Calculated properties

Calculations on a neutral zinc vacancy defect in orthorhombic Zr2ZnN (Cmcm, #63) with r2SCAN yield a change in net spin moment caused by a single vacancy of 0.00 μ_B.
Calculations on hexagonal TbZn3P3 (P6_3/mmc, #194) with r2SCAN yield an atomic volume of 19.4 Å³/atom.
Calculations on the CsCl-type ZrOs (210) surface with LDA yield an electron work function of 4.15 eV.
With r2SCAN, we obtain for orthorhombic Ba8La4O11N (Pmm2, #25) a magnetization M of 0.00 μB per atom.
Calculations on tetragonal LaZrPd6 (P4/mmm, #123) with r2SCAN yield an average energy of a set of vacancies of 1.19 eV.
Calculations on orthorhombic SrYNi (Cmcm, #63) with r2SCAN yield an atomic volume of 30.5 Å³/atom.
Calculations on Gd2Ti2O7 pyrochlore with r2SCAN+U yield a formation energy of -3.62 eV/atom. As measured, it has a formation enthalpy of -3823 kJ/mol (high-temperature oxide melt solution calorimetry).
Calculations on rhombohedral Bi2Se3 (R-3m) with r2SCAN+rVV10 yield a ρ of 7.46 g/cm^3, a decomposition energy (negative if stable) of -73 meV/atom and a cohesive energy per atom of 3.06 eV/atom. Experimentally, it has a density of 7.51 g/cm³ (298 K) and a cohesive energy of 2.62 eV per atom (heats of formation).